With PET-OMAD-S (machine-learned potential), we obtain for cubic NaCaHgSb [F-43m] a lowest optical phonon at the zone centre (negative if imaginary) of 58.77 cm⁻¹, a mean lattice thermal conductivity at 300 K of 0.709 W/(m K) and a mean lattice thermal conductivity at 300 K with a single isotope of each element of 0.711 W/(m K).
Calculations on trigonal ordered GaTe0.75Se0.25 [P3m1] (at p = 4.5 GPa) with r2SCAN+D3(BJ) (remark: without LO-TO splitting) yield a top optical phonon of 316 cm⁻¹.
With HISS+SOC, we obtain for rhombohedral CdZn6Se7 [R3m] a calculated band gap of 2.29 eV.
When unstrained ZrO2 (monoclinic, P21/c) is measured, the smallest direct gap is 5.3 eV (electron energy loss spectroscopy). With r²SCAN, we obtain for anatase-type ZrO2 ((110) plane strained biaxially by +2.4%, remaining dimensions unchanged) a calculated smallest direct gap of 4.506 eV.
With RPA@r2SCAN, we obtain for cubic B4As3P [P-43m] an energy of mixing from BP and BAs in the F-43m structure of 16.00 meV/atom.
As measured, Zn0.8Mg0.2O (alloy, Fm-3m) has a smallest direct gap of 4.73 eV (film, abstract says band gap). Calculations on MgZn4O5 [R3m] with PBEsol+D4 yield a calculated smallest direct gap of 0.928 eV.
Calculations on rhombohedral BaHfSb2 [R-3m] with GGA-PBEsol yield a volume of 30.8 Å³ per atom.
With r2SCAN+D3(BJ), we obtain for trigonal ordered SnS1.5Te0.5 [P-3m1] ((0001) plane strained biaxially by +1%, remaining dimensions unchanged) an energy relative to the unstrained cell of 2.273 meV/atom and a mean in-plane stress, positive in tension of 1.386 GPa.
With GGA-PBEsol, we obtain for MgRh2NiC [P4/mmm] (-0.8% biaxial strain in the (110) plane) (remark: without LO-TO splitting) a top optical phonon of 596 cm⁻¹.
With HSE, we obtain for γ-GeSi2N4 (at p = 7.5 GPa) a calculated smallest direct gap of 4.969 eV.
With MACE-MPA-0 (machine-learned potential), we obtain for trigonal ordered Mg0.25Cd0.75Te [P3m1] (-1% uniaxial strain parallel to [1-100]) an energy relative to the unstrained cell of 0.362 meV/atom and a uniaxial stress, positive in tension of -0.315 GPa.
With HSE, we obtain for trigonal Ti5MoCN5 [P3m1] a density of states within about 0.4 eV of the Fermi level of 0.331 states/eV per atom.
Calculations on Cd2ZnSSe2 [P3m1] with HSE yield a calculated band gap of 1.76 eV.
With r²SCAN, we obtain for cubic Li3VO4 [P-43m] an energy of formation of -2.58 eV per atom.
With GGA-PBEsol, we obtain for hexagonal RbLuS2 [P6_3/mmc] (in the RbScS2 lattice) a static permittivity of 11.2.
Calculations on Ru2AgGa4 [I4/mmm] with HISS+SOC yield a density of states within about 0.2 eV of the Fermi level of 0.266 states/eV per atom.
With r²SCAN, we obtain for orthorhombic Ti5Ga [Cmmm] (+1% uniaxial strain parallel to [001]) a longest distance from Ti to its first shell of neighbours of 2.903 Å.
Calculations on tetragonal SnCd4Se5 [I-4] (under biaxial strain of +2% in the (001) plane) with GGA-PBEsol yield a lowest optical phonon at the zone centre (negative if imaginary) of 36.89 cm⁻¹, a mean electronic relative permittivity of 8.353 and a long-wavelength refractive index (mean over directions) of 2.890.
Calculations on cubic Ba2GaTaO6 [Fm-3m] with GGA-PBEsol (remark: without LO-TO splitting) yield a top optical phonon of 787 cm⁻¹.
With PBE0, we obtain for hexagonal GaBNAs [P-6m2] (at p = 1 GPa) a calculated smallest direct gap of 1.141 eV.
Calculations on orthorhombic AgAl [Cmcm] with OFR2 (remark: doubtful) yield a mean Fermi velocity of 10.68 10⁵ m/s.
With PET-MAD-S 1.6 (machine-learned potential), we obtain for monoclinic Sc2AsTe [C2/m] a highest zone-centre vibration of the computed cell of 246.5 cm⁻¹.
Calculations on monoclinic ZrPtGe [P2_1/m] with GGA-PBEsol yield a bulk modulus of 138 GPa.
With HSE, we obtain for cubic Ir7In [Fm-3m] an energy of formation of 0.01 eV per atom.